IrBiS (space group P213), -3.6% uniaxial strain along [001], other dimensions held
functional: DFT (r2SCAN)
strain energy: 23.32 meV per atom
uniaxial tensile stress (negative in compression): -10.93 GPa

C7H5Br2NO2 (space group P-1)
functional: r²SCAN+D3(BJ)
lattice constant a: 4.285 Å
lattice parameter b: 8.674 Å
lattice constant c: 11.73 Å
mass density: 2.393 g/cm³
mean nearest-neighbour distance: 1.238 Å
shortest bond length from O to its first coordination sphere: 0.978 Å
experiment: a = 4.259, b = 8.674, c = 12.083 Å (single crystal, 293 K, single-crystal X-ray diffraction, on the paper's own axes)

Mg3Al2S6 (space group R3), at the lattice parameters of Mg3Al2Se6
functional: DFT (r2SCAN)
bulk modulus K: 28 GPa

Rb3SeO4F (space group I4/mcm), at the lattice parameters of K3SeO4F
functional: DFT (r2SCAN)
calculated band gap: 5.2 eV

Ta2GaSe2 (space group R-3m), +1.5% biaxial strain parallel to (0001), zero out-of-plane strain
functional: r²SCAN+D3(BJ)
electronic density of states near the Fermi level (within about 0.2 eV): 0.444 states/eV per atom
strain energy: 5.413 meV per atom
mean in-plane stress σ∥ (positive = tensile): 2.858 GPa

MgTe (magnesium telluride) (space group R-3m)
functional: rev-vdW-DF2
volume per atom: 33 A^3/atom
experiment: MgTe (P63mc): volume 33.00 Å³/atom (diffraction)

KLaSn2O6 (space group P4/mmm), ε_[100] = +2.4%, uniaxial
functional: DFT (PBEsol)
volume per atom: 14 A^3/atom

C5H5ClIAs (space group P21/m), at 2 GPa
functional: rVV10
remark: doubtful
direction-averaged hole mass mh (harmonic mean): 1.855 m₀

Li2BaCd2Ge2 (space group R-3m), ε_[1-100] = +1%, uniaxial
functional: CHGNet 0.3.0 (machine-learned potential)
volume per atom: 24 A^3/atom

ZrAu5Ag2 (space group I4/mmm)
functional: EAM (force field)
volume per atom: 18 A^3/atom

AlInN2 (space group P3m1)
functional: DFT (LDA)
direction-averaged hole mass mh (harmonic mean): 0.459 m₀
Hill shear modulus: 79.47 GPa
Young's modulus (Voigt–Reuss–Hill average): 205.9 GPa
elastic stiffness constant C11: 271.7 GPa
elastic stiffness constant C12: 111.3 GPa

FeCo (space group Pnma), at the lattice parameters of TiCo
functional: DFT (LDA)
magnetization M: 2.3 μ_B/atom
experiment: FeCo (Pm-3m): net moment 2.42 μB/atom (at room temperature, by vibrating sample magnetometry, on an annealed powder)

C6H14N4O6 (space group P21/c), +4.5% biaxial strain parallel to (100), zero out-of-plane strain
functional: rVV10
calculated smallest valence-to-conduction band gap at the same k-point: 3.026 eV

Y2Zr2Rh3 (space group R-3m), +1% biaxial strain in the (0001) plane
functional: r²SCAN+rVV10
calculated band gap: 0.0 eV

Zr3NiO (space group Cmcm), biaxially strained by -3% in the (001) plane
functional: PBEsol+DMFT
largest persistent d-electron local moment in the paramagnet: 0.026 Bohr magnetons
maximum instantaneous local moment of a d shell: 1.056 Bohr magnetons
QP mass enhancement: 1.052

Mo3Al4 (space group I4/mmm), at the lattice parameters of Fe3Al4
functional: DFT (r2SCAN)
mean nearest-neighbour distance: 2.564 Å
mean first-shell distance ⟨R⟩ for the Mo site: 2.588 Å

MnFe5Pd2 (space group Pmmm), -1% biaxial strain in the (001) plane
functional: DFT (r2SCAN)
lattice constant a: 4.093 Å
lattice parameter b: 4.148 Å
lattice constant c: 6.213 Å
mass density: 8.611 g/cm³
mean nearest-neighbour distance: 2.546 Å
shortest bond length from Fe to its first coordination sphere: 2.512 Å

Cu2GaScS4 (space group I-4)
functional: DFT (r2SCAN)
electron band mass: 0.81 m₀

Nb4GeC3 (space group P63/mmc)
functional: PET-OMAD-S (machine-learned potential)
E_form: -0.6 eV per atom

SnVPt2Se8 (space group P2/m)
functional: DFT (r2SCAN)
magnetization M: 0.1 μ_B/atom

CH2ClI (space group Pna21), pressure: 4 GPa
functional: r²SCAN+D3(BJ)
electron band mass: 1.12 m₀

TaNbAs2 (space group Imm2), biaxially strained by -1.2% in the (001) plane
functional: DFT (r2SCAN)
maximum first-shell bond length around arsenic: 2.613 Å
lattice strain Δd/d0 of the (001) planes: 1.259 %

Fe5Hg (space group Cmmm)
functional: mBEEF
magnetization M: 2.2 μ_B/atom

SiS2 (silicon disulfide) (space group I4/mcm)
functional: rev-vdW-DF2
volume per atom: 26 A^3/atom
experiment: SiS2 (I-42d): volume 21.34 Å³/atom (diffraction)